Within WC, antiperovskite SnY3C is found to have a volume of 22.7 Å^3/atom. Within GGA-PBEsol, orthorhombic Ta2Hf2CN2 (Imm2) is found to have a volume of 12.5 Å^3/atom. Within r²SCAN+D3(BJ)-ATM, MAX-phase GaNb2C (biaxially strained by +2.4% in the (11-20) plane) is found to have a volume of 14.8 Å^3/atom. Within TM, orthorhombic Al3GaP2As2 (Amm2) (at 6 gigapascals) (remark: doubtful: the cell isn't fully relaxed) is found to have a volume of 20.1 Å^3/atom. Within GGA-PBEsol, Sc2InN3 (P2/m) is found to have a volume of 11.7 Å^3/atom. Within r²SCAN, monoclinic Mo6Ta4TiZr (C2/m) is found to have a volume of 16.8 Å^3/atom. Within r²SCAN, Si4C3Ge (P-43m) is found to have a volume of 12.6 Å^3/atom. Within MACE-MPA-0 (machine-learned potential), Sr3GeO (Imma) is found to have a volume of 25.8 Å^3/atom. As measured, Sr3GeO (Pnma) has a volume of 25.73 Å³/atom (diffraction). rhombohedral BiP3 (R3) was studied in r²SCAN, where its volume equals 24.4 Å^3/atom. Within r²SCAN+D4, rhombohedral ZnSe (R3m) is found to have a volume of 22.5 Å^3/atom. Measurements on ZnSe (F-43m) find a volume of 22.76 Å³/atom (diffraction). monoclinic GeBrI (C2/m) was studied in r²SCAN+rVV10, where its volume equals 32.6 Å^3/atom. Within PET-OMat-S (machine-learned potential), ScRh2CuB (P4/mmm) is found to have a volume of 13.7 Å^3/atom. Within DFT-LDA, orthorhombic Zn2Hg2MgSe5 (Imm2) is found to have a volume of 25.0 Å^3/atom. alpha-HgS (biaxially strained by -3% in the (10-10) plane) was studied in r²SCAN+D3(BJ), where its volume equals 23.4 Å^3/atom. Experiment gives unstrained HgS (P3221) a volume of 23.55 Å³/atom (diffraction). orthorhombic WNb2ZrP4 (Pmm2) was studied in r²SCAN+SOC, where its volume equals 16.2 Å^3/atom. Within MACE-MPA-0 (machine-learned potential), MgHf3C4 (Pm-3m) is found to have a volume of 12.5 Å^3/atom. Within HSE, orthorhombic CdPb2SSe2 (Imm2) is found to have a volume of 26.3 Å^3/atom. Li2Ba2SbBi (P-6m2) was studied in PBE0, where its volume equals 32.4 Å^3/atom. Within r²SCAN+SOC, triclinic Cd3ZnSb4P4 (P1) is found to have a volume of 25.8 Å^3/atom. Within r²SCAN, cubic Co (Pm-3n) is found to have a volume of 10.9 Å^3/atom. Experiment gives Co (Fm-3m) a volume of 11.13 Å³/atom (291 K, diffraction). cubic PtRhNb6 (Pm-3) was studied in PET-OMAD-S (machine-learned potential), where its volume equals 16.8 Å^3/atom. MgAl2HfO6 (R3) was studied in mBEEF, where its volume equals 9.6 Å^3/atom. Within BEEF-vdW, orthorhombic AlZn2PdY (Imm2) is found to have a volume of 18.8 Å^3/atom. monoclinic Nb2HfC2 (C2/m) was studied in r²SCAN+SOC, where its volume equals 13.9 Å^3/atom. monoclinic NiV (P21/m) was studied in SevenNet-l3i5 (machine-learned potential), where its volume equals 11.8 Å^3/atom. Within OFR2, Cu2TlAlS4 (I-42m) is found to have a volume of 20.0 Å^3/atom. Within HISS, tetragonal PdNbTa (P4/nmm) is found to have a volume of 16.8 Å^3/atom. Within PET-OMAD-S (machine-learned potential), GaPO4 (C2221) is found to have a volume of 14.2 Å^3/atom. Experiment gives it a volume of 13.89 Å³/atom (diffraction). Within r²SCAN, wurtzite AlN (P63mc) (biaxially strained by -2.25% in the (11-20) plane) is found to have a volume of 10.1 Å^3/atom. As measured, unstrained AlN (P63mc) has a volume of 10.43 Å³/atom (diffraction). rhombohedral Cr2Se3 (R-3c) was studied in GGA-PBEsol, where its volume equals 19.1 Å^3/atom. When Cr2Se3 (R-3) is measured, the volume is 19.49 Å³/atom (diffraction). monoclinic SiS2 (P21/c) was studied in HSE06+D3(BJ), where its volume equals 21.8 Å^3/atom. Experimentally, SiS2 (I-42d) has a volume of 21.34 Å³/atom (diffraction). Within r²SCAN+rVV10, spinel CdIn2O4 (Fd-3m) (-1.2% biaxial strain in the (111) plane) is found to have a volume of 13.6 Å^3/atom. As measured, unstrained CdIn2O4 (Fd-3m) has a volume of 13.75 Å³/atom (diffraction).